SiGeO4 (Cmmm)
functional: PET-MAD-S 1.6 (machine-learned potential)
lowest Γ-point phonon frequency excluding acoustic modes (imaginary reported as negative): 199.3 1/cm

monoclinic Sc₃YIn₂N₆ (C2/m)
functional: PET-OMAD-S (machine-learned potential)
lowest Γ-point phonon frequency excluding acoustic modes (imaginary reported as negative): 133.5 1/cm

monoclinic YGa₃Al₄N₈ (Cm)
functional: MACE-MPA-0 (machine-learned potential)
lowest Γ-point phonon frequency excluding acoustic modes (imaginary reported as negative): 69.62 1/cm

monoclinic ordered Cd₀.₂₅Zn₀.₇₅F₂ (C2/m)
functional: PET-MAD-S 1.6 (machine-learned potential)
lowest Γ-point phonon frequency excluding acoustic modes (imaginary reported as negative): 51.38 1/cm

4H-metallic silver (P6₃/mmc)
functional: EAM (force field)
lowest Γ-point phonon frequency excluding acoustic modes (imaginary reported as negative): 46.95 1/cm

Ce2YLuO6 (P3m1)
functional: SevenNet-l3i5 (machine-learned potential)
lowest Γ-point phonon frequency excluding acoustic modes (imaginary reported as negative): 58.37 1/cm

orthorhombic ordered NaCl₀.₆Br₀.₄ (Immm)
functional: PET-OMat-S (machine-learned potential)
lowest Γ-point phonon frequency excluding acoustic modes (imaginary reported as negative): 60.66 1/cm

zinc-blende ZnS, uniaxial [110] strain of -1.6%
functional: PBE
lowest Γ-point phonon frequency excluding acoustic modes (imaginary reported as negative): 262.1 1/cm
average high-frequency dielectric constant: 6.001
direction-averaged n(0): 2.450
experiment: unstrained ZnS (F-43m): refractive index 2.364 (at 600 nm, minimum deviation in a prism); unstrained ZnS (zincblende, F-43m): electronic permittivity 5.14

monoclinic GaB₄P₅ (Cm)
functional: PET-OMat-S (machine-learned potential)
lowest Γ-point phonon frequency excluding acoustic modes (imaginary reported as negative): 119.3 1/cm

CdMgTe2 (P3m1)
functional: PBEsol+D3
lowest Γ-point phonon frequency excluding acoustic modes (imaginary reported as negative): 29.88 1/cm

L12 TiPt₃
functional: r2SCAN
lowest Γ-point phonon frequency excluding acoustic modes (imaginary reported as negative): 100.9 1/cm

orthorhombic AlBAsSb (Pmm2)
functional: PET-OMat-S (machine-learned potential)
lowest Γ-point phonon frequency excluding acoustic modes (imaginary reported as negative): 96.10 1/cm

Pb2ZrTiO6 (Fm-3m)
functional: MACE-MPA-0 (machine-learned potential)
lowest Γ-point phonon frequency excluding acoustic modes (imaginary reported as negative): -139.4 1/cm

KNbH3 (Pm-3m), -1% biaxial strain in the (111) plane
functional: PBEsol
lowest Γ-point phonon frequency excluding acoustic modes (imaginary reported as negative): 179.5 1/cm

ReSSe, two-dimensional structure
functional: SevenNet-0 (machine-learned potential)
lowest Γ-point phonon frequency excluding acoustic modes (imaginary reported as negative): 145.9 1/cm

orthorhombic BaSrZr₂O₆ (Amm2)
functional: SevenNet-l3i5 (machine-learned potential)
lowest Γ-point phonon frequency excluding acoustic modes (imaginary reported as negative): -35.79 1/cm

Bi₂Se₂Te, two-dimensional structure
functional: PBEsol
lowest Γ-point phonon frequency excluding acoustic modes (imaginary reported as negative): 42.04 1/cm

SnSi11 (R3)
functional: LDA
lowest Γ-point phonon frequency excluding acoustic modes (imaginary reported as negative): 78.40 1/cm

D022 tantalum trialuminide, uniaxial [001] strain of -2%
functional: EAM (force field)
lowest Γ-point phonon frequency excluding acoustic modes (imaginary reported as negative): 117.5 1/cm

Sr3Nb2ZrO9 (P-3m1)
functional: SevenNet-l3i5 (machine-learned potential)
lowest Γ-point phonon frequency excluding acoustic modes (imaginary reported as negative): -64.02 1/cm

cubic Laves phase ZrW₂
functional: PBE
lowest Γ-point phonon frequency excluding acoustic modes (imaginary reported as negative): 133.3 1/cm

beta-trilithium nitride (P6₃/mmc), biaxially strained by +2.25% in the (101̄0) plane
functional: LDA
lowest Γ-point phonon frequency excluding acoustic modes (imaginary reported as negative): 225.3 1/cm
average high-frequency dielectric constant: 5.396
direction-averaged n(0): 2.323
experiment: unstrained Li3N (P6/mmm): refractive index 2.12 (at 589 nm)

trigonal Cd₆S₅Se (P3̄m1)
functional: PET-OMAD-S (machine-learned potential)
lowest Γ-point phonon frequency excluding acoustic modes (imaginary reported as negative): 39.26 1/cm

Cd2AsBr (P3m1)
functional: LDA
lowest Γ-point phonon frequency excluding acoustic modes (imaginary reported as negative): 28.48 1/cm